Calculated properties

double perovskite MgCa2TeO6, (101) surface plane by r2SCAN+rVV10 => surface energy 1.70 J/m2
Sc3Ni2 [P4/mbm], (211) surface, no spin by r2SCAN => surface energy 1.45 J/m2
NbAcO4 [Cmc2_1] by r2SCAN => volumetric mass density 7.47 g cm⁻³, decomposition energy ΔE_d (compound minus competing phases) 16 meV per atom, crystal binding energy relative to isolated atoms 6.94 eV/atom
ZnLa2BaO5 [I4/mcm] by an optimally tuned hybrid (PBE-based, with a spin-orbit correction) => calculated difference between the minimum direct gap and the fundamental gap with the optimally tuned hybrid functional 0.33 eV
PtTaTe5 [Cmcm] by rev-vdW-DF2 => formation enthalpy -0.33 eV/atom
In2Pd [Fm-3m], (110) surface plane, slab: large by RPBE (remark: relaxed again to a volume 9% larger than its try's) => RPBE adsorption energy of O 0.73 eV
ZnPd4Si [Pnma] by r2SCAN => B_0 169 GPa
ThGe2 [Cmcm] by r2SCAN => cell volume per atom 23.6 A^3/atom
Mg4TeSe3 [R-3m], (01-18) surface by r2SCAN => ionization potential (IP) 4.55 eV
Ti2Ga2O7 [P2_1/c] by HSE06 => HSE06 Fermi surface complexity factor for electrons 2.2, HSE06 electron effective mass along the lightest direction 2.93 mₑ, m_e* (HSE06, heaviest direction) 10.89 mₑ, minimum vertical separation between the two lowest conduction bands near the CBM (HSE06) 0.04 eV, assured Fermi surface complexity factor for electrons from HSE06 2.2, assured electron DOS mass m_de calculated with the HSE06 hybrid functional 6.51 mₑ
pyrochlore Ir2Tl2O7, (211) surface plane by RPBE => RPBE adsorption energy of Cl -0.20 eV
CdTl2Te2 [P2_1/c], neutral tellurium vacancy (V_Te) by r2SCAN+rVV10 => change in total supercell magnetisation on introducing a vacancy 0.00 μB
Sc6As2S [P-62m] by r2SCAN+rVV10 (remark: the magnetic order is undecided) => net spin moment 0.16 μB per atom
SnGeTe2 [Pm], substitutional thallium impurity at the tin site (Tl_Sn) by a hydrogen-like model (on r2SCAN+rVV10's band mass) (remark: a hydrogen-like estimate) => defect acceptor level above the valence band edge 0.00 eV, energy separation between the deepest defect level and the nearest band edge 0.00 eV
Tm11Rh4In9 [Cmmm] by r2SCAN => formation enthalpy -0.79 eV/atom
RhAsSe [P2_13], (111) surface plane by r2SCAN (remark: may be polar) => surface energy 1.42 J/m2
L12 HfAl3 [Pm-3m], interstitial C by r2SCAN => binding energy of an extra carbon atom to the host lattice -1.02 eV, volume occupied by a single inserted C atom 7.9 Å³, total magnetic moment of the cell with one extra C atom relative to the pristine cell 0.00 μB
Li12Cd6In [R-3] by r2SCAN => volumetric mass density 4.13 g cm⁻³, decomposition energy ΔE_d (compound minus competing phases) 17 meV per atom, crystal binding energy relative to isolated atoms 1.69 eV/atom, DOS(E_F) 0.29 per eV per atom
Y3Ni2Ga9 [Immm], (012) surface, no spin by r2SCAN => E_vac − E_F 3.84 eV
BiTl2As [I-42d] by r2SCAN+rVV10 => cell volume per atom 34.9 A^3/atom
BeHgTe2 [I-42d], substitutional bismuth impurity at the tellurium site (Bi_Te) by the study of a defect (r2SCAN+rVV10, against HSE06's band edges) => defect formation energy (DFE) with E_F at the center of the band gap, under defect-favoring growth conditions 1.21 eV
GaCuTeSe [I2_12_12_1] by r2SCAN with spin-orbit coupling => E_g (r2SCAN+SOC) 0.46 eV; vs experimental value: GaCuTeSe (I-42d): band gap 1.5 eV (film, optical transmittance and reflectance)
SnGe2Si [I-42d], hydrogen interstitial (H_i) by r2SCAN, against HSE06's band edges => donor ionisation energy (E_C − E_D) 0.62 eV, energy separation between the deepest defect level and the nearest band edge 0.35 eV, defect acceptor level above the valence band edge 0.35 eV, ΔE_form(H_i, q = +1) at the VBM 1.68 eV
SnFeLaCaO6 [Pc] by r2SCAN => volumetric mass density 6.02 g cm⁻³, decomposition energy ΔE_d (compound minus competing phases) 36 meV per atom, crystal binding energy relative to isolated atoms 5.71 eV/atom